Calculated properties

Formula & Space group & Case & Theory & Result & measured \\
\hline
hexagonal Mo$_{2}$AsB & P-6m2 & - & PBEsol & density 8.701 g/cm³; mean distance to the nearest neighbour 2.339 Å; lattice constant a 3.082 Å; lattice constant c 6.441 Å; mean distance from the B site to its 6 nearest neighbours 2.274 Å & - \\
hexagonal NbTiN$_{2}$ & P-6m2 & - & PBEsol & density 7.085 g/cm³; mean distance to the nearest neighbour 2.144 Å; lattice constant a 2.936 Å; lattice constant c 5.298 Å; mean distance from the Nb site to its 6 nearest neighbours 2.167 Å & - \\
gamma-Mg$_{2}$SiO$_{4}$ & - & +0.8% (001) biaxial strain & PBEsol & density 3.510 g/cm³; mean distance to the nearest neighbour 1.785 Å; shortest distance from O to its first shell of neighbours 1.677 Å; longest distance from O to its first shell of neighbours 1.677 Å; strain normal to the (001) plane -0.547 % & unstrained Mg2SiO4 (γ spinel, Fd-3m): density = 3.55 g/cm³ (298 K, magnesium end-member) \\
zinc-blende GaAs & - & -1.5% (001) biaxial strain & PBEsol & density 5.379 g/cm³; mean distance to the nearest neighbour 2.439 Å; shortest distance from Ga to its first shell of neighbours 2.439 Å; longest distance from Ga to its first shell of neighbours 2.439 Å; strain normal to the (001) plane 1.313 % & unstrained GaAs (F-43m): density = 5.3165 g/cm³ (300 K) \\
cubic Al$_{3}$Cu & Pm-3m & - & PBEsol & density 4.066 g/cm³; mean distance to the nearest neighbour 2.753 Å; lattice constant a 3.893 Å; mean distance from Cu to its 12 nearest neighbours 2.753 Å; mean distance from Al to its 12 nearest neighbours 2.753 Å & - \\
half-Heusler ScNiBi & F-43m & - & PBEsol & density 8.855 g/cm³; mean distance to the nearest neighbour 2.670 Å; lattice constant a 6.167 Å; mean distance from the Sc site to its 4 nearest neighbours 2.670 Å & a = 6.19 Å (half-Heusler (MgAgAs type), single crystal, X-ray diffraction) \\
tetragonal SrSnTe$_{2}$ & P4/mmm & - & PBEsol & density 5.649 g/cm³; mean distance to the nearest neighbour 3.230 Å; mean distance from Sn to its 6 nearest neighbours 3.237 Å; mean distance from Sr to its 6 nearest neighbours 3.237 Å & - \\
rock-salt KF & - & - & PBEsol & density 2.578 g/cm³; mean distance to the nearest neighbour 2.655 Å; lattice constant a 5.309 Å; mean distance from the K site to its 6 nearest neighbours 2.655 Å & density = 2.49 g/cm³ (initial density of shock specimen), a = 5.34 Å (298 K) \\
orthorhombic Sr$_{3}$Al$_{2}$Si$_{2}$ & Immm & - & r2SCAN & density 3.164 g/cm³; mean distance to the nearest neighbour 2.880 Å; lattice constant a 4.204 Å; lattice constant b 4.857 Å; lattice constant c 19.17 Å; mean distance from the Sr site to its first shell of neighbours 3.414 Å & a = 4.07, b = 4.825, c = 18.991 Å (diffraction, on the paper's own axes) \\
tetragonal SrC$_{2}$ & - & - & r2SCAN & density 3.231 g/cm³; mean distance to the nearest neighbour 1.763 Å; lattice constant a 4.104 Å; lattice constant c 6.812 Å; mean distance from the Sr site to its 10 nearest neighbours 2.931 Å & density = 3.26 g/cm³ (X-ray density), a = 4.12, c = 6.69 Å (C11) \\
rock-salt SrO & - & +2.25% (001) biaxial strain & PBEsol & density 4.952 g/cm³; mean distance to the nearest neighbour 2.533 Å; shortest distance from O to its first shell of neighbours 2.533 Å; longest distance from O to its first shell of neighbours 2.619 Å; strain normal to the (001) plane -1.129 % & unstrained SrO (cubic, Fm-3m): density = 5.1 g/cm³ (298 K) \\
zinc-blende SnGe & - & +1.5% (001) biaxial strain & r2SCAN & density 5.433 g/cm³; mean distance to the nearest neighbour 2.669 Å; shortest distance from Sn to its first shell of neighbours 2.669 Å; longest distance from Sn to its first shell of neighbours 2.669 Å; strain normal to the (001) plane -1.301 % & - \\
cubic CaH$_{2}$ & Fm-3m & - & PBEsol & density 1.808 g/cm³; mean distance to the nearest neighbour 2.324 Å; lattice constant a 5.368 Å; mean distance from the H site to its 4 nearest neighbours 2.324 Å & CaH2 (orthorhombic, Pnma): density = 1.9 g/cm³ (calculated from unit cell) \\
B1 InN & - & - & r2SCAN & density 8.482 g/cm³; mean distance to the nearest neighbour 2.328 Å; lattice constant a 4.655 Å; mean distance from In to its 6 nearest neighbours 2.328 Å & InN (wurtzite, P63mc): density = 6.78 g/cm³ \\
NbMo2 & I4/mmm & - & PBEsol & density 9.855 g/cm³; mean distance to the nearest neighbour 2.730 Å; lattice constant a 3.169 Å; lattice constant c 9.559 Å; mean distance from the Nb site to its 8 nearest neighbours 2.769 Å & - \\
Heusler TiNi$_{2}$Sn & - & - & PBEsol & density 8.561 g/cm³; mean distance to the nearest neighbour 2.615 Å; lattice constant a 6.040 Å; mean distance from the Ti site to its 8 nearest neighbours 2.615 Å & density = 8.35 g/cm³ (AlCu2Mn type, powder, X-ray density), a = 6.09 Å \\